First-principles data

Formula & Symmetry & Case & measured & Functional & Remark & Result \\
\hline
Ag2Ga2SeSTe2 & C2 & (001) biaxial strain, ε = -0.5% & - & r2SCAN meta-GGA & without LO-TO splitting & highest phonon wavenumber at q = 0 (without LO–TO splitting) 322 1/cm \\
HfZnCuAl & F-43m & - & - & r2SCAN meta-GGA & doubtful & mean density of states in a window of roughly ±0.2 eV centred on EF 0.278 states/eV per atom; Fermi-surface average of vF 5.626 10⁵ m/s \\
CrP2 & P63/mmc & - & - & RPA@r2SCAN & - & enthalpy of formation -0.3 eV per atom \\
YGaSe3 & P3m1 & - & - & MACE-MPA-0+D3(BJ) (machine-learned potential) & - & compression modulus 30 GPa \\
AgNiO2 & C2/m & - & AgNiO2 (R-3m): volume 11.45 Å³/atom (diffraction) & HSE06 hybrid DFT & - & average volume per atom 11 Å³ per atom \\
Zr3MnO & Pm-3m & - & - & MACE-MPA-0 (machine-learned potential) & - & average volume per atom 18 Å³ per atom \\
NaZrAsO5 & C2/c & - & - & r2SCAN+rVV10 & - & me* 0.56 m_0 \\
RbPtO6I & P312 & +1.6% biaxial strain in the (11-20) plane & - & vdW-DF & - & energy relative to the unstrained structure 1.570 meV atom⁻¹; average in-plane stress (σxx + σyy)/2 (tensile > 0) 1.193 GPa \\
W2AlGaS8 & Cm & shear strain of +4.5% between the [010] and [100] directions & - & r2SCAN meta-GGA & without LO-TO splitting & highest phonon wavenumber at q = 0 (without LO–TO splitting) 460 1/cm \\
Pt2Al3 & I4/mmm & - & - & r2SCAN meta-GGA & without LO-TO splitting & highest phonon wavenumber at q = 0 (without LO–TO splitting) 426 1/cm \\
ZnCN2 & I-42d & - & a = 8.805, c = 5.433 Å (293 K, diffraction) & HSE06 hybrid DFT & - & unit-cell edge length a 8.950 Å; unit cell dimension c 5.367 Å; D_calc 3.257 g/cm^3; average nearest-neighbor distance ⟨dNN⟩ 1.413 Å; min. Zn–1NN distance 1.995 Å; maximum first-shell bond length around zinc 2.043 Å \\
ZrMo2SiC4 & P3m1 & (10-10) biaxial strain, ε = +0.5% & - & DFT (PBEsol) & - & mean density of states in a window of roughly ±0.2 eV centred on EF 0.336 states/eV per atom; energy relative to the unstrained structure 0.501 meV atom⁻¹; average in-plane stress (σxx + σyy)/2 (tensile > 0) 1.379 GPa \\
FrLiCuPo2 & I-4m2 & - & - & DFT (PBEsol) & - & mean density of states in a window of roughly ±0.2 eV centred on EF 0.438 states/eV per atom; Hill-averaged shear modulus GH 9.88 GPa; polycrystalline Young's modulus (Hill) 25.98 GPa; elastic modulus C11 29.33 GPa; elastic modulus C12 19.36 GPa; elastic modulus C13 20.56 GPa \\
KAlSbH & R3m & - & - & DFT (PBEsol) & - & average volume per atom 25 Å³ per atom \\
ScYS3 & R3c & - & - & r2SCAN meta-GGA & - & me* 1.14 m_0 \\
Ca4LaYSe6 & C2/m & - & - & PET-OMAD-S (machine-learned potential) & - & transverse wave speed cT in a polycrystalline solid 2.490 km s⁻¹; Debye temperature from elastic constants 281.8 K \\